Calculated properties

DFT-HSE06 gives Ca2CuFeO4 [P4/mmm] a highest spin magnetic moment among all atomic sites of 3.556 μB.

DFT (LDA) predicts that Cd4S3Se [Pm] has a conduction-band effective mass of 0.08 mₑ.

DFT-PBE predicts that Ga3PAs2 [I-4m2] (remark: without LO-TO splitting) has a top zone-centre optical mode of 336 cm^-1.

vdW-DF2 gives MoSeTe [R3m] (+4.5% shear strain between [1-100] and [11-20]) (remark: without LO-TO splitting) a top zone-centre optical mode of 279 cm^-1.

DFT-PBEsol gives Ni a magnetic moment per atom of 0.58 μB/atom. Measurements on it find a saturation moment per atom of 0.6 μB (fcc).

PBE0 predicts that MgCdZn2Te4 [Pm] has a calculated min. direct gap of 2.473 eV.

DFT-PBE predicts that TiSe2O6 [P2_1/c] (+3% isotropic strain within the (100) plane) has a lowest optical phonon frequency at Γ (imaginary shown as negative) of 23.76 cm^-1.

PBE+D3(BJ) gives Bi3SbTe6 [R3m] (-2.4% isotropic strain within the (0001) plane) (remark: doubtful: the gap is so narrow that the bands may be inverted) a conduction-band effective mass of 0.14 mₑ.

DFT-PBEsol gives Cd2STe [P3m1] an a-axis length of 4.351 Å, a c lattice constant of 7.147 Å, a ρ of 5.448 g/cm^3 and a mean nearest-neighbour distance of 2.600 Å.

SCAN gives Pb3Si5 [P3m1] (+4.5% shear deformation between [11-20] and [1-100]) a mean density of states in a window of roughly ±0.2 eV centred on EF of 0.243 states/eV per atom.

DFT-PBE predicts that Yb [P6_3/mmc] (remark: doubtful) has a cell volume per atom of 34.2 Å³ per atom. Measurements on Yb (Fm-3m) find a volume of 41.28 Å³/atom (diffraction).

DFT-r2SCAN predicts that GeHf2O6 [C222] has a ρ of 4.475 g/cm^3, a mean nearest-neighbour distance of 1.824 Å, an a-axis length of 6.003 Å, a cell parameter along the b axis of 10.03 Å, a c lattice constant of 6.479 Å and an average distance from the Hf site to its 4 nearest neighbors of 1.931 Å.

RPBE+U gives LiNbO3-type MnSnO3 a calculated min. direct gap of 0.881 eV.

SevenNet-l3i5 (machine-learned potential) gives Cd2Mn2SeTe3 [P3m1] a single-crystal elastic constant C44 of 6.90 GPa, a Hill-averaged Poisson ratio of 0.400, an aggregate compressional wave velocity VP of 3.094 km/s, a vt (polycrystal) of 1.263 km/s and a Debye temperature (elastic) of 144.8 K.

DFT-PBEsol gives B2 CoAl [Pm-3m] (fixed CoGa cell) a mean nearest-neighbour distance of 2.459 Å and an average distance from the Al site to its 8 nearest neighbors of 2.459 Å.

SCAN gives ScV2N2I [P-6m2] a formation energy of -0.82 eV per atom.

DFT (LDA) gives In2SeS [R3m] (+3.38% shear strain between [1-100] and [0001]) a calculated energy band gap of 0.24 eV.

EAM (force field) gives L10 NiPt [P4/mmm] a cell volume per atom of 12.6 Å³ per atom.

DFT-PBE gives SnSi3 [P-4m2] (+3% biaxial strain in the (001) plane) a lowest optical phonon frequency at Γ (imaginary shown as negative) of 102.7 cm^-1.

DFT-PBEsol gives LaLuTa2O8 [C2] (-2.4% isotropic strain within the (100) plane) a conduction-band effective mass of 1.36 mₑ.

DFT-r2SCAN predicts that AgCuCl2 [P3m1] (+1.2% isotropic strain within the (0001) plane) has a conduction-band effective mass of 0.27 mₑ.

BLYP gives GaAlN2 [P3m1] (P3m1 chemical order, 50% hetero-pairs) (remark: doubtful: it includes the strain energy of another functional's geometry) a total energy with respect to the P3m1 configuration with 33% unlike-atom pairs of -0.378 meV per atom.

DFT-PBEsol gives WP [P-6m2] an a-axis length of 3.210 Å, a c lattice constant of 3.193 Å, a ρ of 12.52 g/cm^3, a mean nearest-neighbour distance of 2.446 Å and a minimum W–neighbor distance d_min of 2.446 Å. In the lab, WP (MnP-type, Pnma) shows a density of 12.3 g/cm³.

GW (G₀W₀@PBE) predicts that Al3PAs2 [P3m1] (under biaxial strain of +2.4% in the (0001) plane, other dimensions fixed) has a calculated energy band gap of 1.97 eV.